Computed values

CsFeTi2O6 [Immm] | r2SCAN+U | shear modulus: 28 GPa | Young's modulus: 75 GPa
CdS [C2/m] | hybrid DFT (HSE06) | calculated least direct gap: 2.16 eV; vs experimental value: CdS (P63mc): band gap 2.41 eV
tetragonal CaCoGa5 [P4/mmm], (102) face, spin polarization neglected | DFT (r2SCAN) | work function: 4.0 eV
tetragonal KNaLa2TiVO8 [P4mm], (101) face | DFT (r2SCAN) | surface energy: 1.0 J/m²
rhombohedral KHf4N5 [R-3m] | DFT (r2SCAN) | magnetic moment: 0.0 μB per atom
orthorhombic AgGaP2S6 [Pbca] | r2SCAN+rVV10 | exfoliation energy: 16.7 meV/Å²
trigonal TlSbO3 [P-31c], (0001) face | DFT (r2SCAN) | surface energy: 0.0 J/m²
rhombohedral LaNd6BiO12 [R-3] | r2SCAN+rVV10 | formation energy: -3.3 eV per atom
cubic Ti13Pt19N6 [Pm-3m] | DFT (r2SCAN) | density: 14.22 g/cm³ | energy above competing phases: 199 meV/atom | cohesive energy: 6.25 eV/atom | states at Fermi level: 0.67 per eV per atom
orthorhombic MgRhSb [Pnma] | r2SCAN+rVV10 | volume: 19 Å³ per atom
orthorhombic SrSO4 [Cmcm] | hybrid DFT (HSE06) | calculated least direct gap: 8.05 eV
W18C19 [P-6], (23-50) surface | DFT (r2SCAN) | surface energy: 3.4 J/m²
orthorhombic WO3 [Pnma] | hybrid DFT (HSE06) | volume: 15 Å³ per atom; vs experimental value: WO3 (P21/c): volume 13.22 Å³/atom (diffraction)
trigonal HfBe2C2 [P-3m1], (0001) face | DFT (r2SCAN) | work function: 3.6 eV
monoclinic FeReO5 [C2/c] | r2SCAN+U+rVV10 | shear modulus: 17 GPa | Young's modulus: 43 GPa
cubic Ni12Zn3Si [Im-3m] | DFT (r2SCAN) | density: 8.87 g/cm³ | energy above competing phases: 15 meV/atom | cohesive energy: 4.25 eV/atom | states at Fermi level: 0.60 per eV per atom